Computed values

GGA-PBEsol gives Cs3KBr4 [Pm-3m] a density of 3.537 g/cm³, a mean distance to the nearest neighbour of 3.542 Å, a lattice constant a of 7.085 Å, a mean distance from K to its 6 nearest neighbours of 3.542 Å and a mean distance from Cs to its 6 nearest neighbours of 3.542 Å.
GGA-PBEsol gives γ-AlTi [P4/mmm] (1 + 1 superlattice) a density of 3.940 g/cm³, a mean distance to the nearest neighbour of 2.798 Å, a lattice constant a of 2.798 Å, a lattice constant c of 4.030 Å, a mean distance from Al to its 12 nearest neighbours of 2.815 Å and a mean distance from Ti to its 12 nearest neighbours of 2.815 Å. In experiments on AlTi (tetragonal P4/mmm), a = 2.831, c = 4.067 Å (phase in multiphase Ta-doped Ti-Al alloy, XRD Rietveld refinement). In experiments on AlTi (γ, L1_0, P4/mmm), the density is 3.837 g/cm³.
GGA-PBEsol predicts that TiNbCN [P3m1] has a density of 6.514 g/cm³, a mean distance to the nearest neighbour of 2.179 Å, a lattice constant a of 3.028 Å, a lattice constant c of 5.355 Å and a mean distance from the Ti site to its 6 nearest neighbours of 2.167 Å.
r2SCAN meta-GGA predicts that TiZrSi [R3m] has a density of 4.726 g/cm³, a mean distance to the nearest neighbour of 2.524 Å, a lattice constant a of 3.696 Å, a lattice constant c of 14.90 Å and a mean distance from the Si site to its 6 nearest neighbours of 2.554 Å.
GGA-PBEsol predicts that cubic TaKO3 has a density of 7.006 g/cm³, a mean distance to the nearest neighbour of 2.160 Å, a lattice constant a of 3.990 Å and a mean distance from the K site to its 6 nearest neighbours of 2.821 Å. Measurements on TaKO3 (Pm-3m) find a density of 7.015 g/cm³ (cubic, single crystal) and a = 3.98 Å (cubic).
r2SCAN meta-GGA gives L12 Pd3Pt [Pm-3m] a density of 14.20 g/cm³, a mean distance to the nearest neighbour of 2.770 Å, a lattice constant a of 3.918 Å, a mean distance from Pd to its 12 nearest neighbours of 2.770 Å and a mean distance from Pt to its 12 nearest neighbours of 2.770 Å.
r2SCAN meta-GGA predicts that AlTi3C [Pm-3m] (-1.5% biaxial strain in the (001) plane) has a density of 4.290 g/cm³, a mean distance to the nearest neighbour of 2.231 Å, a shortest distance from Ti to its first shell of neighbours of 2.052 Å, a longest distance from Ti to its first shell of neighbours of 2.098 Å and a strain normal to the (001) plane of 0.687 %.
GGA-PBEsol gives Nb2TiB6 [R-3m] a density of 6.216 g/cm³, a mean distance to the nearest neighbour of 1.972 Å, a lattice constant a of 5.327 Å, a lattice constant c of 9.734 Å, a mean distance from Ti to its 12 nearest neighbours of 2.402 Å and a mean distance from Nb to its 12 nearest neighbours of 2.407 Å.
r²SCAN+D3(BJ) predicts that ZnBr2 [R-3m] has a density of 4.998 g/cm³, a mean distance to the nearest neighbour of 2.610 Å, a lattice constant a of 3.731 Å and a mean distance from the Zn site to its 6 nearest neighbours of 2.610 Å. Experiment gives it a = 3.92, c = 18.73 Å (CdCl2 type). Experiment gives ZnBr2 (orthorhombic) a density of 4.2 g/cm³.
GGA-PBEsol predicts that cubic SnMg2 has a density of 3.629 g/cm³, a mean distance to the nearest neighbour of 2.919 Å, a lattice constant a of 6.741 Å and a mean distance from the Sn site to its 8 nearest neighbours of 2.919 Å. In the lab, it shows a density of 3.57 g/cm³ (antifluorite) and a = 6.765 Å (300 K).
GGA-PBEsol predicts that Ga2AlPSb2 [I-4m2] has a density of 4.730 g/cm³, a mean distance to the nearest neighbour of 2.531 Å, a lattice constant a of 4.176 Å, a lattice constant c of 17.75 Å and a mean distance from the Sb site to its 4 nearest neighbours of 2.623 Å.
GGA-PBEsol predicts that Sn2Ni3Te2 [R-3m] has a density of 8.520 g/cm³, a mean distance to the nearest neighbour of 2.567 Å, a lattice constant a of 5.473 Å, a lattice constant c of 15.07 Å and a mean distance from the Te site to its 3 nearest neighbours of 2.453 Å.
GGA-PBEsol predicts that face-centered cubic Ba has a density of 3.911 g/cm³, a mean distance to the nearest neighbour of 4.353 Å, a lattice constant a of 6.156 Å and a mean distance from the Ba site to its 12 nearest neighbours of 4.353 Å. In experiments on Ba (bcc (A2), Im-3m), the density is 3.61 g/cm³ (298 K).
r2SCAN meta-GGA predicts that ceria (CeO2) (+0.75% biaxial strain in the (001) plane) has a density of 7.045 g/cm³, a mean distance to the nearest neighbour of 2.362 Å, a shortest distance from Ce to its first shell of neighbours of 2.362 Å, a longest distance from Ce to its first shell of neighbours of 2.362 Å and a strain normal to the (001) plane of -0.430 %. Experiment gives unstrained CeO2 (Fm-3m) a density of 7.3 g/cm³ (approximate).
GGA-PBEsol gives GaAlAu [F-43m] a density of 8.950 g/cm³, a mean distance to the nearest neighbour of 2.606 Å, a mean distance from Ga to its 4 nearest neighbours of 2.606 Å and a mean distance from Al to its 4 nearest neighbours of 2.606 Å.
GGA-PBEsol gives AlIn3N4 [P3m1] a density of 6.243 g/cm³, a mean distance to the nearest neighbour of 2.051 Å, a lattice constant a of 3.425 Å, a lattice constant c of 11.19 Å and a mean distance from the In site to its 4 nearest neighbours of 2.134 Å.
GGA-PBEsol predicts that cubic BAs (+1.5% biaxial strain in the (001) plane) has a density of 5.119 g/cm³, a mean distance to the nearest neighbour of 2.083 Å, a shortest distance from As to its first shell of neighbours of 2.083 Å, a longest distance from As to its first shell of neighbours of 2.083 Å and a strain normal to the (001) plane of -0.796 %. In experiments on unstrained BAs (F-43m), the density is 5.22 g/cm³.
r2SCAN meta-GGA gives A15 SnNb3 [Pm-3n] (+1% biaxial strain in the (001) plane) a density of 8.780 g/cm³, a mean distance to the nearest neighbour of 2.695 Å, a shortest distance from Sn to its first shell of neighbours of 2.959 Å, a longest distance from Sn to its first shell of neighbours of 2.982 Å and a strain normal to the (001) plane of -1.286 %. When unstrained SnNb3 (Cr3Si type, Pm-3n) is measured, the density is 8.95 g/cm³.
GGA-PBEsol gives GaPdLi2 [F-43m] a density of 5.805 g/cm³, a mean distance to the nearest neighbour of 2.604 Å, a lattice constant a of 6.013 Å and a mean distance from the Pd site to its 8 nearest neighbours of 2.604 Å.
GGA-PBEsol gives TiKS2 [P-3m1] a density of 3.151 g/cm³, a mean distance to the nearest neighbour of 2.622 Å, a lattice constant a of 3.518 Å, a lattice constant c of 7.428 Å and a mean distance from the K site to its 6 nearest neighbours of 3.071 Å.
GGA-PBEsol gives rock-salt LaAs a density of 6.225 g/cm³, a mean distance to the nearest neighbour of 3.055 Å, a lattice constant a of 6.110 Å and a mean distance from the La site to its 6 nearest neighbours of 3.055 Å. Experimentally, it has a = 6.151 Å (NaCl type).
GGA-PBEsol predicts that zinc-blende AlAs (-3.6% uniaxial strain along [110]) has a density of 3.754 g/cm³, a mean distance to the nearest neighbour of 2.437 Å, a shortest distance from As to its first shell of neighbours of 2.437 Å, a longest distance from As to its first shell of neighbours of 2.458 Å and a mean transverse strain of 0.907 %. When unstrained AlAs (F-43m) is measured, the density is 3.7 g/cm³.
GGA-PBEsol gives cubic Laves phase Ni2Hf a density of 12.37 g/cm³, a mean distance to the nearest neighbour of 2.552 Å, a lattice constant a of 6.825 Å and a mean distance from the Ni site to its 6 nearest neighbours of 2.413 Å. Experimentally, Ni2Hf (Fd-3m) has a = 6.906 Å (diffraction).
r2SCAN meta-GGA gives AuCu3Sc4 [Im-3m] a density of 6.646 g/cm³, a mean distance to the nearest neighbour of 2.845 Å, a lattice constant a of 6.570 Å, a mean distance from Au to its 8 nearest neighbours of 2.845 Å and a mean distance from Cu to its 8 nearest neighbours of 2.845 Å.
GGA-PBEsol predicts that NiMoWAl [F-43m] has a density of 10.85 g/cm³, a mean distance to the nearest neighbour of 2.629 Å, a lattice constant a of 6.071 Å and a mean distance from the Al site to its 8 nearest neighbours of 2.629 Å.
r2SCAN meta-GGA gives InYNAs [P3m1] a density of 5.334 g/cm³, a mean distance to the nearest neighbour of 2.320 Å, a lattice constant a of 4.052 Å, a lattice constant c of 6.408 Å and a mean distance from the Y site to its 3 nearest neighbours of 2.357 Å.
r2SCAN meta-GGA gives WTaZr2N2 [P4mm] a density of 10.77 g/cm³, a mean distance to the nearest neighbour of 2.242 Å, a lattice constant a of 3.024 Å, a lattice constant c of 9.697 Å and a mean distance from the Zr site to its first shell of neighbours of 2.402 Å.
GGA-PBEsol predicts that Sn3Se2Te [P-3m1] has a density of 6.380 g/cm³, a mean distance to the nearest neighbour of 3.007 Å, a lattice constant a of 4.291 Å, a lattice constant c of 10.47 Å and a mean distance from the Sn site to its 6 nearest neighbours of 3.032 Å.
GGA-PBEsol gives Ir3Zr [P63/mmc] a density of 18.10 g/cm³, a mean distance to the nearest neighbour of 2.738 Å, a lattice constant a of 5.601 Å, a lattice constant c of 4.511 Å and a mean distance from the Ir site to its 12 nearest neighbours of 2.783 Å.
r2SCAN meta-GGA gives WMoNSi [Pmm2] a density of 10.47 g/cm³, a mean distance to the nearest neighbour of 2.265 Å, a lattice constant a of 2.786 Å, a lattice constant b of 2.978 Å, a lattice constant c of 6.155 Å and a mean distance from the N site to its 6 nearest neighbours of 2.168 Å.
r2SCAN meta-GGA predicts that β-tin Si has a density of 3.056 g/cm³, a mean distance to the nearest neighbour of 2.479 Å, a lattice constant a of 4.773 Å, a lattice constant c of 2.679 Å and a shortest distance from Si to another atom of 2.479 Å. Experimentally, Si (phase not stated) has a density of 2.33 g/cm³ (p+ diffused layer).
r2SCAN meta-GGA gives antifluorite Rb2Se [Fm-3m] (+0.75% biaxial strain in the (001) plane) a density of 3.151 g/cm³, a mean distance to the nearest neighbour of 3.497 Å, a shortest distance from Rb to its first shell of neighbours of 3.497 Å, a longest distance from Rb to its first shell of neighbours of 3.497 Å and a strain normal to the (001) plane of -0.587 %. In experiments on unstrained Rb2Se (cubic, Fm-3m), the density is 3.22 g/cm³ (298 K).